DFT results

Crystal & Space group & System & experiment & Theory & Remark & Result \\
\hline
layered monoclinic germanium disulphide & - & - & a = 6.695, b = 16.037, c = 11.423 Å (monoclinic layered, single crystal, 300 K, single-crystal X-ray diffraction, on the paper's own axes) & r²SCAN+rVV10 & - & lattice parameter a 6.719 Å; lattice parameter b 16.122 Å; c 11.445 Å; ∠(a, c) 90.79 deg \\
aragonite-type strontium carbonate & - & - & formation enthalpy -1168 kJ/mol (298 K) & RPBE & - & ΔEf -2.16 eV atom⁻¹ \\
rock-salt AgCl & Fm-3m & - & shear modulus 7.94 GPa (rock salt, 295 K, Hill average of single-crystal elastic constants, ultrasonic pulse), Young's modulus 19.98 GPa (face centered cubic), Poisson's ratio 0.4 (face centered cubic), C11 60.1 GPa (NaCl type, single crystal, 298 K), C12 36.1 GPa (cubic, single crystal, 298 K) & PBE+D3 & - & effective isotropic shear modulus μ 7.83 GPa; isotropic modulus of elasticity E 22.3 GPa; effective isotropic Poisson ratio 0.426; elastic stiffness c11 71.6 GPa; elastic stiffness c12 39.5 GPa; elastic stiffness c13 39.5 GPa \\
zirconium tin carbide MAX phase & - & - & - & DFT-HSE06 & - & bulk modulus K 138 GPa \\
barium boride & Pm-3m & - & a = 4.29 Å (CaB6 type) & vdW-DF-cx & - & lattice parameter a 4.257 Å \\
BiNbO4 & Pnna & - & - & DFT-PBE & of the electrons alone, at long wavelengths & RI 2.43; n_max − n_min 0.109 \\
AlB2-type lutetium diboride & - & - & - & vdW-DF2 & - & ΔEf -0.55 eV atom⁻¹ \\
dimagnesium plumbide & Fm-3m & - & shear modulus 28.3 GPa, Young's modulus 68.2 GPa, Poisson's ratio 0.21, C11 71.7 GPa, C12 22.1 GPa & vdW-DF-cx & - & effective isotropic shear modulus μ 26.2 GPa; isotropic modulus of elasticity E 63.8 GPa; effective isotropic Poisson ratio 0.219; elastic stiffness c11 67.2 GPa; elastic stiffness c12 23.1 GPa; elastic stiffness c13 23.1 GPa \\
cobalt triantimonide & Im-3 & - & highest zone-centre phonon 275 cm⁻¹ (infrared reflectivity) & optB88-vdW & without LO-TO splitting & highest Γ-point phonon frequency 253 cm^-1 \\
rhombohedral cesium tribromogermanate & - & on the r2SCAN+rVV10 structure & - & G0W0@HSE06 & - & computed minimum vertical gap between the valence and conduction bands 2.36 eV \\
SnGa4S7 & Pc & - & a = 7.269, b = 6.361, c = 12.408 Å (293 K, X-ray diffraction, on the paper's own axes) & vdW-DF-cx & - & lattice parameter a 7.246 Å; lattice parameter b 6.349 Å; c 12.402 Å; ∠(a, c) 106.80 deg \\
monoclinic molybdenum(IV) oxide & - & - & - & DFT (LDA) & - & magnetization M 0.00 μB/atom \\
brannerite-type MgV2O6 & C2/m & - & a = 9.28, b = 3.501, c = 6.731 Å (powder, X-ray diffraction, on the paper's own axes) & PBE+U & it relaxed far from the starting structure & lattice parameter a 10.118 Å; lattice parameter b 3.509 Å; c 7.046 Å; ∠(a, c) 97.45 deg \\
scandium trichloride & R-3 & - & volume 26.11 Å³/atom (293 K, diffraction) & DFT-PBEsol & - & mean atomic volume 27.5 Å3/atom \\
alpha-calcium tetraborate & - & - & - & optB88-vdW & - & mean atomic volume 9.9 Å3/atom \\
pyrite-type osmium ditelluride & - & - & volume 21.81 Å³/atom (diffraction) & r²SCAN0 & - & mean atomic volume 21.7 Å3/atom \\
Nb2Mg4O9 & P-3c1 & - & static permittivity 11 (ceramic, microwave frequency) & DFT-PBE & - & static dielectric constant κ 14.8 \\
cubic potassium trifluorocobaltate(II) & - & - & a = 4.069 Å & optB86b-vdW & - & lattice parameter a 4.060 Å \\
boron subphosphide & R-3m & - & Debye temperature 1160 K (boron carbide type, from elastic constants, sound velocities) & RPBE & - & speed of sound for longitudinal waves 13.2 km s⁻¹; transverse sound speed cT 8.58 km s⁻¹; Debye temperature θD 1349 K \\
tetravanadium heptoxide & P-1 & - & formation enthalpy -2663.6 kJ/mol (298 K) & r²SCAN+D3 & - & ΔEf -2.68 eV atom⁻¹ \\
scheelite-type BaWO4 & I41/a & - & bulk modulus 57 GPa (scheelite, powder x-ray diffraction under pressure) & optB86b-vdW, under hydrostatic pressure & - & bulk modulus K 62 GPa \\
C-type lutetium sesquioxide & - & - & - & vdW-DF3-opt2 & - & elastic stiffness c33 237 GPa; elastic stiffness c44 79.2 GPa; elastic stiffness c66 79.2 GPa \\
GaMnFe2 & Fm-3m & - & - & rVV10 & in its own antiferromagnetic order & magnetization M 0.00 μB/atom \\
VCuRb2S4 & Fddd & - & a = 5.448, b = 13.31, c = 23.431 Å (293 K, diffraction, on the paper's own axes) & rev-vdW-DF2 & - & lattice parameter a 5.422 Å; lattice parameter b 13.236 Å; c 23.216 Å \\
antimony telluride iodide & C2/m & on the r2SCAN+rVV10 structure & SbTeI (phase not stated): optical gap 1.28 eV (in the basal plane, light polarised E perpendicular to c) & DFT-HSE06 & - & computed band gap Eg 1.20 eV \\
ZnBa3Sb2O9 & P6_3/mmc & - & - & r²SCANh & - & computed minimum vertical gap between the valence and conduction bands 4.09 eV \\
rock-salt yttrium monosulphide & - & - & volume 20.65 Å³/atom (diffraction) & PBE0 & - & mean atomic volume 20.8 Å3/atom \\
In2La2BaSe7 & Pbam & on the r2SCAN+rVV10 structure & - & B3LYP & - & computed band gap Eg 1.87 eV \\
anglesite (plumbous sulfate) & - & - & - & DFT-HSE06 & - & computed band gap Eg 5.60 eV \\
BiBa6B3S12 & P2_1/c & - & - & rVV10 & - & computed band gap Eg 2.44 eV \\
chalcopyrite AgGaS2 & I-42d & on the r2SCAN structure & band gap 2.64 eV (optical absorption edge) & PBEsol with ACBN0's U's & - & computed band gap Eg 1.80 eV \\
cuprous thiocyanate & Pbca & on the r2SCAN structure & CuSCN (beta, hexagonal (rhombohedral), R3m): band gap 3.6 eV (powder, UV-visible absorption) & r²SCAN with spin-orbit coupling & - & computed band gap Eg 2.58 eV \\